First-principles data

When trigonal Co₂CdSiO₆ (space group No. 164) is calculated with MACE-MPA-0 (machine-learned potential) (remark: doubtful: it relaxed to a cell whose proportions differ from the given one's by over 8%), the lowest optical phonon at the zone centre (negative if imaginary) is -186.0 cm⁻¹.
When orthorhombic Sc₄Al₃N₇ (scandium aluminum nitride) (space group No. 71) (-1.2% (001) biaxial strain) is calculated with MACE-MPA-0 (machine-learned potential), the energy relative to the unstrained cell is 4.701 meV/atom and the mean in-plane stress, positive in tension is -6.217 GPa.
We ran DFT-PBEsol on orthorhombic Sc₂In₃AlN₆ (scandium indium aluminum nitride) (space group No. 38) (uniaxial strain ∥ [010]: +1.5%) (remark: doubtful) and found that its hole mass (harmonic mean over directions) is 0.830 m_e.
When rhombohedral ScBN₂ (space group No. 160) is calculated with DFT-PBE (remark: without LO-TO splitting), the highest zone-center phonon frequency is 976 cm-1.
When orthorhombic ZnSiO₃ (space group No. 72) is calculated with rigid-ion Morse (force field), the energy relative to the Cm structure is -233.7 meV/atom.
We ran PET-OMAD-S (machine-learned potential) on trigonal In₂GaN₃ (indium gallium nitride) (space group No. 164) (+1.5% (101̄0) biaxial strain) and found that its energy relative to the unstrained cell is 4.941 meV/atom and its mean in-plane stress, positive in tension is 4.526 GPa.
When monoclinic ordered PtGe₀.₁₂₅Si₀.₈₇₅ (space group No. 8) is calculated with DFT-PBEsol, the density of states within about 0.4 eV of the Fermi level is 0.249 states/eV per atom.
When a sheet of CuSnO2 (+2% uniaxial strain along a shortest lattice vector) is calculated with PBE+D3(BJ) (remark: doubtful), the work function is 4.93 eV.
When ZrCrCN (space group R3m) (at 5 GPa) is calculated with DFT-PBE, the net magnetic moment is 0.58 μB/atom.
We ran DFT-PBE on rhombohedral ordered Na₀.₅Li₀.₅Ta₀.₅Nb₀.₅O₃ (space group No. 146) (-3% (112̄0) biaxial strain) and found that its energy relative to the unstrained cell is 16.32 meV/atom and its mean in-plane stress, positive in tension is -7.666 GPa.
We ran DFT-PBEsol on rhombohedral ordered AgTa₀.₅Nb₀.₅O₃ (space group No. 148) and found that its density is 8.137 g/cm³, its mean distance to the nearest neighbour is 2.064 Å, its lattice constant a is 5.473 Å, its lattice constant c is 13.82 Å and its mean distance from the Ag site to its 3 nearest neighbours is 2.359 Å.
As measured, CaMn2Sb2 (P-3m1) has an ordered moment of 3.46 μB (for Mn, neutron diffraction). We ran DFT (LDA) on trigonal CaMn₂Sb₂ (calcium manganese antimonide) (space group No. 164) and found that its largest spin moment on one atom is 3.750 μB.